With rigid-ion Morse (force field), we obtain for SnSiO4 (Cmmm) a volume of 10 Å³/atom.
With TPSS, we obtain for HfZrN2 (P-6m2) (+1.6% biaxial strain in the (0001) plane, other dimensions held) (remark: doubtful) a mean Fermi velocity of 4.775 10⁵ m/s.
Calculations on RhAl4 (I4/m) with GGA-PBEsol yield an energy of formation of -0.4 eV/atom.
With LDA, we obtain for FeB-type titanium monosilicide (#62) a volume of 14 Å³/atom.
Calculations on AlGaIn₂O₆ (#187) (+3% (11-20) biaxial strain, out-of-plane dimension fixed) with HSE06@PBE yield a theoretical band gap of 2.7 eV.
Calculations on Ru₂GeSi (#31) with PET-OMat-S (machine-learned potential) (remark: without LO-TO splitting) yield a top optical phonon of 383 cm-1.
Calculations on AlIn₂AsSb₂ (#156) with GGA-PBEsol yield a lattice constant a of 4.427 Å, a lattice constant c of 10.82 Å, a density of 5.202 g/cm³ and a mean distance to the nearest neighbour of 2.638 Å.
Calculations on GaInTe₂ (#23) with PET-MAD-S 1.6 (machine-learned potential) yield a volume of 31 Å³/atom.
With LDA (VWN), we obtain for hexagonal GST147 (remark: doubtful: the gap is so narrow that the bands may be crossed or inverted) a theoretical band gap of 0.1 eV. Experiment gives GeSb4Te7 (amorphous) an optical gap of 0.5 eV (film, optical transmission).
Calculations on Sc3SbSe3Te3 (Pm) with PBE+D3(BJ) yield a volume of 27 Å³/atom.
With r²SCAN, we obtain for half-Heusler titanium cobalt antimonide (at 4 gigapascals) a lattice constant a of 5.805 Å, a density of 7.761 g/cm³, a mean distance to the nearest neighbour of 2.514 Å, a shortest distance from Sb to its first shell of neighbours of 2.514 Å, a longest distance from Sb to its first shell of neighbours of 2.514 Å and a change in volume of -2.422 %. In the lab, TiCoSb (C1b half-Heusler, F-43m) at ambient pressure shows a = 5.883 Å (X-ray powder diffraction).
With GGA-PBE, we obtain for SnZnSeTe (#160) an energy of formation of -0.3 eV/atom.
With GGA-PBEsol, we obtain for CoNi3GeSi (P3m1) a volume of 11 Å³/atom.
Calculations on Heusler Co₂FeGe with SevenNet-0 (machine-learned potential) yield a volume of 12 Å³/atom.
With HSE06@PBE, we obtain for Li₂K₄AsP (#38) (+3% (001) biaxial strain, out-of-plane dimension fixed) a theoretical band gap of 1.2 eV.
With HSE06@PBE, we obtain for a freestanding sheet of Sb₂Te₃ (diantimony tritelluride) a theoretical smallest direct gap of 1.261 eV.
Calculations on GaIn₃SbP₃ (#160) (under biaxial strain of -1% in the (0001) plane) with GGA-PBE (remark: without LO-TO splitting) yield a top optical phonon of 298 cm-1.
Calculations on HfWCN (P3m1) with GGA-PBEsol yield a density of states within about 0.2 eV of the Fermi level of 0.358 states/eV per atom and a mean Fermi velocity of 3.689 10⁵ m/s.
With GGA-PBE, we obtain for Zn₂Mg₃O₅ (#12) a mean electron mass of 0.28 m_e.
With GGA-PBE, we obtain for zinc-blende gallium monophosphide (#216) a volume of 21 Å³/atom. Measurements on it find a volume of 20.24 Å³/atom (diffraction).
Calculations on Zn₂CuO₃ (#186) with GGA-PBE yield a volume of 12 Å³/atom.
Calculations on BaPbHf2O6 (P4/mmm) (-2.4% biaxial strain in the (001) plane) with GGA-PBE yield an energy relative to the unstrained cell of 19.86 meV/atom and a mean in-plane stress, positive in tension of -9.539 GPa.
With GGA-PBE, we obtain for Zn4SSe2Te (Pmm2) (+2% uniaxial strain along [100]) a hole mass (harmonic mean over directions) of 0.251 m_e.
Calculations on fluorite calcium difluoride (+4.5% shear, axes [001] and [110]) with revPBE (remark: without LO-TO splitting) yield a top optical phonon of 296 cm-1. In the lab, unstrained CaF2 (fluorite, Fm-3m) shows a highest zone-centre phonon of 320 cm⁻¹ (Raman spectroscopy).